DFT results

AgAl7 (space group P-6m2) was studied in DFT (PBEsol), where its density equals 3.773 g/cm³, its mean distance to the nearest neighbour equals 2.836 Å, its lattice constant a equals 2.843 Å, its lattice constant c equals 18.66 Å and its mean distance from the Ag site to its 6 nearest neighbours equals 2.825 Å. Within DFT (PBEsol), Pb5S3Te2 (space group R-3m) is found to have a formation energy of -0.46 eV per atom. NbVO4 (space group Cmmm) (+1.5% uniaxial strain along [001]) was studied in hybrid DFT (HSE06), where its largest spin moment on one atom equals 1.845 μB. NbW2Mo2 (space group Fmmm) (-1% biaxial strain in the (100) plane) was studied in DFT (PBE), where its computed band gap equals 0.00 eV. Within DFT (PBEsol), TaVSe5 (space group Pm) is found to have a density of 5.433 g/cm³, a mean distance to the nearest neighbour of 2.392 Å, a lattice constant a of 6.798 Å, a lattice constant b of 3.871 Å, a lattice constant c of 7.605 Å and a β of the conventional cell of 106.8 °. MoCo2 (space group Fd-3m) (ε_[001] = -0.75%, uniaxial) was studied in BLYP, where its magnetic moment equals 0.40 μB per atom. Within DFT (PBEsol), FeTi2Te3Se (space group Cm) is found to have a density of 7.010 g/cm³, a mean distance to the nearest neighbour of 2.549 Å, a lattice constant a of 13.67 Å, a lattice constant b of 3.630 Å, a lattice constant c of 6.630 Å and a β of the conventional cell of 117.9 °. RbWO3 (space group Pm-3m) was studied in DFT (r2SCAN), where its formation energy equals -2.22 eV per atom. Within TPSS, hexagonal boron nitride (remark: doubtful) is found to have a hole mass (harmonic mean over directions) of 0.980 m_e. Ag3Cu3Sn2 (space group Pmm2) (+1.5% equibiaxial strain in (100)) was studied in DFT (PBEsol), where its volume equals 16.5 Å³ per atom. rutile tantalum dioxide (space group P42/mnm) was studied in MACE-MPA-0 (machine-learned potential), where its formation energy equals -2.74 eV per atom. La2GaAlO6 (space group P4/mmm) was studied in DFT (PBE), where its electron effective mass equals 0.57 electron masses. WTa2 (space group P-3m1) was studied in EAM (force field), where its volume equals 17.2 Å³ per atom. Within r2SCAN+D4, In4SeS3 (space group P1) (+0.75% biaxial strain in the (001) plane) is found to have a hole mass (harmonic mean over directions) of 0.395 m_e. VReSe4 (space group P-6m2) (cell parameters taken from MoReSe4) was studied in rev-vdW-DF2, where its mean distance to the nearest neighbour equals 2.509 Å and its mean distance from the V site to its 6 nearest neighbours equals 2.488 Å. Sb4OSe4Te (space group Cm) (-0.5% equibiaxial strain in (100)) was studied in PBE+D3(BJ), where its volume equals 26.2 Å³ per atom. Al4PAsSb2 (space group Cm) (biaxially strained by +2% in the (100) plane, cell otherwise fixed) was studied in DFT (PBEsol) (remark: without LO-TO splitting), where its highest zone-center phonon equals 393 cm⁻¹. Mg2Zn2Si4P3N5 (space group P1) (ε_[100] = +2%, uniaxial) was studied in DFT (PBE), where its energy relative to the unstrained cell equals 4.183 meV/atom and its uniaxial stress, positive in tension equals 4.873 GPa. Within DFT (PBE), Zr2Cr3Ru (space group P63/mmc) is found to have a formation energy of -0.17 eV per atom. GeSi3 (space group R3m) (biaxially strained by +3% in the (0001) plane, cell otherwise fixed) was studied in DFT (PBEsol), where its energy relative to the unstrained cell equals 23.79 meV/atom and its mean in-plane stress, positive in tension equals 5.639 GPa. TiV2NbO8 (space group Pmmm) was studied in DFT (PBE), where its lattice constant a equals 2.956 Å, its lattice constant b equals 6.574 Å, its lattice constant c equals 6.636 Å, its density equals 4.772 g/cm³, its mean distance to the nearest neighbour equals 1.973 Å and its shortest distance from O to its first shell of neighbours equals 1.963 Å. Within DFT (PBEsol), TiRuIr2Si8 (space group Cmmm) (at a pressure of 12 GPa) is found to have a lattice constant a of 6.716 Å, a lattice constant b of 13.66 Å, a lattice constant c of 3.699 Å, a density of 7.416 g/cm³, a mean distance to the nearest neighbour of 2.432 Å and a mean distance from the Ir site to its 8 nearest neighbours of 2.435 Å. Within PBEsol+D3, selenium monosulfide (space group P1) (P1 atomic arrangement with 67% mixed pairs) is found to have an energy relative to the C2 order with 100% unlike pairs of -23.54 meV/atom. Within DFT (PBEsol), copper antimony disulfide (space group P3m1) is found to have a density of 4.833 g/cm³, a mean distance to the nearest neighbour of 2.345 Å, a lattice constant a of 3.720 Å, a lattice constant c of 7.153 Å and a mean distance from the S site to its first shell of neighbours of 2.224 Å. In the lab, CuSbS2 (chalcostibite, Pnma) shows a density of 5.011 g/cm³ (calculated from X-ray cell). Within HSE06@PBE, AlBNP (space group P-6m2) is found to have a computed smallest direct gap of 1.495 eV. SnCoO2 (space group Pmmm) was studied in MS2, where its largest spin moment on one atom equals 2.231 μB. Ge5Si (space group I-4m2) was studied in DFT (PBEsol), where its volume equals 22.4 Å³ per atom. Within PW91, Ge2SSe (space group P21/m) is found to have a computed band gap of 0.93 eV. Measurements on Ge2SSe (alloy, Pnma) find a band gap of 1.28 eV (optical absorption). SnPb2Ge3 (space group I-4m2) (biaxially strained by +1.5% in the (001) plane, cell otherwise fixed) was studied in DFT (PBE), where its density of states within about 0.2 eV of the Fermi level equals 0.171 states/eV per atom, its energy relative to the unstrained cell equals 3.370 meV/atom and its mean in-plane stress, positive in tension equals 1.192 GPa. Within PET-MAD-S 1.6 (machine-learned potential), GeNiSi (space group F-43m) (+1% equibiaxial strain in (001)) is found to have a volume of 14.2 Å³ per atom. ZnSCl (space group P21/m) was studied in r2SCAN+D3(BJ), where its formation energy equals -0.85 eV per atom. Within DFT-LDA, HfTaSi4 (space group F222) (remark: doubtful: it includes the strain energy of another functional's geometry) is found to have a formation energy of -0.58 eV per atom.